Computed values

SevenNet-l3i5 (machine-learned potential) predicts that AsCu3Se2Te2 (space group No. 5) has a volume of 24.5 Å³/atom.
r2SCAN+D4 predicts that SrMg2O3 (strontium magnesium oxide) (space group No. 71) has a volume of 12.1 Å³/atom.
PET-OMAD-S (machine-learned potential) gives the La-Pd-Ir-Al compound La2PdIrAl4 (space group No. 38) a volume of 20.4 Å³/atom.
HSEsol gives the Ti-W-Ni compound Ti2WNi (space group No. 71) a volume of 14.1 Å³/atom.
r2SCAN+SOC gives the Ti-Mo-Al compound Ti5Mo4Al (space group No. 123) a volume of 15.9 Å³/atom.
r²SCAN predicts that RuPtO4 (ruthenium platinum oxide) (space group No. 65) has a volume of 10.7 Å³/atom.
r2SCAN+D3(BJ) predicts that Ba2BrH2I (space group No. 99) has a volume of 27.1 Å³/atom.
HSE12 predicts that Br3Cl3Na2Te (space group No. 8) has a volume of 32.2 Å³/atom.
r2SCAN+rVV10 predicts that BaPbGa2Al2Se8 (space group P422) has a volume of 27.2 Å³/atom.
LDA gives Sn2Zn3Te5 (tin zinc telluride) (space group No. 119) a volume of 32.5 Å³/atom.
r2SCAN+D3(BJ) predicts that As3GaIn4Sb2 (space group No. 160) (6 GPa) has a volume of 27.0 Å³/atom.
HSE06 predicts that CsNaK2I4 (space group P2/m) has a volume of 46.6 Å³/atom.
PBEsol gives antimony orthophosphate (SbPO4) (space group No. 63) a volume of 13.5 Å³/atom.
PET-OMAD-S (machine-learned potential) gives Ge2SiN4 (space group Imma) a volume of 9.4 Å³/atom.
When Ir3Ti (Pm-3m) is measured, the volume is 14.36 Å³/atom (diffraction). SevenNet-0 (machine-learned potential) gives L12 Ir3Ti (space group No. 221) a volume of 14.6 Å³/atom.
MACE-MPA-0 (machine-learned potential) gives the Co-Ni-Ag compound Co2Ni3Ag (space group No. 123) a volume of 12.1 Å³/atom.